Calculated properties

Within WC, rhombohedral Mg2LaNbO6 (R3) is found to have a computed band gap of 3.57 eV.
tetragonal ZnTl2SnAs4 (I-42m) was studied in SCAN, where its computed band gap equals 0.00 eV.
Within GW (G₀W₀@PBEsol), B1 LiBr is found to have a computed band gap of 7.23 eV. In experiments on it, the band gap is 7.9 eV.
In3GaAs4 (P-4m2) (-0.75% biaxial strain in the (110) plane) was studied in LC-ωPBE, where its computed band gap equals 5.07 eV. In the lab, unstrained In0.75Ga0.25As (alloy, F-43m) shows a band gap of 0.57 eV (12 K, band-to-band photoluminescence peak).
PdAu3 (Pmm2) was studied in DFT (PBEsol), where its computed band gap equals 0.00 eV.
Within DFT (PBEsol), Pb4ZnCuO6 (C2/m) is found to have a computed band gap of 0.00 eV.
Within hybrid DFT (HSE06), monoclinic Sn5Ge4Si3 (Cm) is found to have a computed band gap of 0.00 eV.
Within hybrid DFT (HSE06), LaCuS2 (P3m1) is found to have a computed band gap of 2.72 eV.
Within B1WC, Ba2Sr2AsSbBr2 (P2/m) is found to have a computed band gap of 1.59 eV.
monoclinic AuGeAs2 (C2/m) ((100)-plane biaxial strain: +2%) was studied in r2SCAN+SOC, where its computed band gap equals 0.00 eV.
Ta7Mo (Cmmm) (-2.4% biaxial strain in the (010) plane) was studied in WC, where its computed band gap equals 0.00 eV.
ScPd2Ga (P4/mmm) was studied in TM, where its computed band gap equals 0.00 eV.
cubic V6RhSi (Pm-3) was studied in DFT (PBEsol), where its computed band gap equals 0.00 eV.
rhombohedral PbMgSe2 (R3m) was studied in B1WC, where its computed band gap equals 2.15 eV.
trigonal In2Bi2S5 (P-3m1) was studied in HSE06+D3(BJ), where its computed band gap equals 0.00 eV.
Within HSE06+D3(BJ), PtSSe (P3m1) (at 6 GPa) is found to have a computed band gap of 0.00 eV.